| formula | space group | experiment | functional | result |
|---|---|---|---|---|
| SbSiTe₃ | R-3, no. 148 | - | vdW-DF3-opt2 | ΔEf -0.09 eV atom⁻¹ |
| HgCoF₅ | C2/c, no. 15 | - | r2SCAN+U | net magnetic moment μ 0.00 μ_B/atom |
| KTiF3 | R-3m | - | r2SCAN+U | density 3.19 g/cm³; E_hull (compound itself excluded from the hull) 41 meV atom⁻¹ |
| SrCa₂BiN | P4/mmm, no. 123 | - | r2SCAN | ΔEf -1.15 eV atom⁻¹ |
| Li₂BeC | P4/nmm, no. 129 | - | r2SCAN | volume per atom 7.4 Å^3/atom |
| UMoC | R-3m, no. 166 | - | r2SCAN | net magnetic moment μ 0.00 μ_B/atom |
| Li₄Fe₃O₇ | C2/m, no. 12 | - | r2SCAN+U | ΔEf -1.79 eV atom⁻¹ |
| AlReO₄ | P2/c, no. 13 | - | r2SCAN | density 8.06 g/cm³; E_hull (compound itself excluded from the hull) 74 meV atom⁻¹; cohesive energy (E_coh) 6.05 eV atom⁻¹ |
| KPtPb | P213 | - | r2SCAN | ΔEf -0.27 eV atom⁻¹ |
| CsPbF₃ | P2₁3, no. 198 | - | r2SCAN | ΔEf -2.66 eV atom⁻¹ |
| Sr₂InRuO₆ | P4₂/n, no. 86 | - | HSE06 | theoretical E_gap 2.65 eV |
| ScMgSi | Cmcm, no. 63 | - | r2SCAN | theoretical E_gap 0.00 eV |
| GeTe | P-43m, no. 215 | GeTe (Fm-3m): volume 27.16 Å³/atom (diffraction) | r2SCAN+D4 | volume per atom 26.2 Å^3/atom |
| Be3BrF5 | C2 | - | HSE06 | theoretical E_gap 7.07 eV |
| K₂MnO₂ | Ibam, no. 72 | - | PBE | ΔEf -1.28 eV atom⁻¹ |
| Ba₄CaPtIn₂ | Fmmm, no. 69 | - | r2SCAN | density 5.24 g/cm³; E_hull (compound itself excluded from the hull) 56 meV atom⁻¹; cohesive energy (E_coh) 3.12 eV atom⁻¹; density of states at the Fermi energy 0.59 per eV per atom |
| V₂O₅ | Cc, no. 9 | V2O5 (Pmmn): smallest direct gap 2.3 eV (powder, diffuse reflectance) | HSE06 | theoretical minimum direct band gap 4.34 eV |
| VIrPt₂ | Cmcm, no. 63 | - | r2SCAN | volume per atom 14.4 Å^3/atom |
| LiFeZnP₂ | P-4m2, no. 115 | - | r2SCAN | theoretical minimum direct band gap 0.46 eV |
| PbSeO₃ | R3m, no. 160 | PbSeO3 (P21/m): volume 16.00 Å³/atom (diffraction) | PBE | volume per atom 18.3 Å^3/atom |
| Mn₂CrTaO₆ | R3, no. 146 | - | PBE+U | net magnetic moment μ 0.00 μ_B/atom |
| RbAlO₂ | Pna2₁, no. 33 | - | PBE | ΔEf -2.51 eV atom⁻¹ |
| GaZrS₃ | P3m1, no. 156 | - | r2SCAN+rVV10 | ΔEf -1.38 eV atom⁻¹ |
| ZrRh₂Zn | Fm-3m, no. 225 | - | r2SCAN | theoretical E_gap 0.00 eV |